DFT results

revTPSS run on Na2SrSnI6 (sodium strontium tin iodide) in R3, No. 146 finished: computed largest gap near E_F = 3.129 eV, computed HOMO-LUMO energy gap ΔE_HL = 3.129 eV
HSE06 hybrid DFT run on RbCaCl3 (rubidium calcium chloride) in R3c, No. 161 finished: computed largest gap near E_F = 6.646 eV, computed HOMO-LUMO energy gap ΔE_HL = 6.646 eV
HISS run on La2Te3MoO12 in Pnma, No. 62 finished: computed largest gap near E_F = 5.524 eV, computed HOMO-LUMO energy gap ΔE_HL = 5.524 eV
HSE06 hybrid DFT run on Y6RuI10 (yttrium ruthenium iodide) in P-1, No. 2, neutral Ru_I (site 2 of 5), 34-atom supercell (remark: doubtful) finished: computed largest gap near E_F = 0.459 eV
r2SCAN-L run on Cd6SSe4Te in Cm, No. 8, neutral S_Se (site 1 of 4), 36-atom supercell finished: computed largest gap near E_F = 0.733 eV, computed HOMO-LUMO energy gap ΔE_HL = 0.733 eV
HSE06 hybrid DFT run on Lu2O2S in P-3m1, F substituting for O, 1 in 12 (remark: doubtful: the run may have ended in a false, metastable or unconverged electronic or spin state) finished: computed largest gap near E_F = 3.923 eV [experiment: undoped Lu2O2S (P-3m1): band gap = 4.48 eV (powder, diffuse reflectance)]
HSE06 hybrid DFT run on B2CS in I-42d, Zn substituting for B, 1 in 32 finished: computed largest gap near E_F = 1.817 eV
DD-RSH-CAM run on intermetallic Cs2CdPb in Cmcm, No. 63, K_Cs, 6.25% K-doped (remark: doubtful: the k-mesh, or the interpolation on it, may be too coarse) finished: computed largest gap near E_F = 0.645 eV, computed HOMO-LUMO energy gap ΔE_HL = 0.645 eV
r2SCAN0 run on In3P2Sb in Cm, No. 8, Ga_In (site 1 of 6), 1/18 substitution (remark: doubtful) finished: computed largest gap near E_F = 0.953 eV, computed HOMO-LUMO energy gap ΔE_HL = 0.953 eV
HSE06 hybrid DFT run on 3R beta-CuCNS in R3m, V substituting for Cu, 6.25% V (remark: doubtful) finished: computed largest gap near E_F = 1.698 eV [experiment: undoped CuCNS (beta, hexagonal (rhombohedral), R3m): band gap = 3.6 eV (powder, UV-visible absorption)]
HSE06 hybrid DFT run on Lu2CaPo4 in P2/m, No. 10, neutral v_Lu (site 2 of 2), 28-atom supercell finished: computed largest gap near E_F = 1.056 eV, computed HOMO-LUMO energy gap ΔE_HL = 0.000 eV
DSH run on GaBAs2 in Fmm2, neutral Ga-on-B antisite (site 1 of 2), 32-atom cell finished: computed largest gap near E_F = 1.257 eV, computed HOMO-LUMO energy gap ΔE_HL = 1.257 eV
TPSS run on Al7P3As3Sb in Imm2, No. 44, neutral Sb_As (site 1 of 3), 28-atom supercell finished: computed largest gap near E_F = 0.910 eV, computed HOMO-LUMO energy gap ΔE_HL = 0.910 eV
SCAN0 run on ordered Ga0.5Al0.5Te0.25Se0.75 in P3m1, No. 156 finished: computed largest gap near E_F = 2.188 eV, computed HOMO-LUMO energy gap ΔE_HL = 2.188 eV
TASK run on SrYAgSe3 in P21/m finished: computed largest gap near E_F = 1.932 eV, computed HOMO-LUMO energy gap ΔE_HL = 1.932 eV
HSE06 hybrid DFT run on ordered Mg0.5Cd0.5In2O4 in C2/m, No. 12, neutral v_O (next to 1 Cd, 2 In and 1 Mg), 28-atom supercell finished: computed largest gap near E_F = 1.277 eV, computed HOMO-LUMO energy gap ΔE_HL = 1.277 eV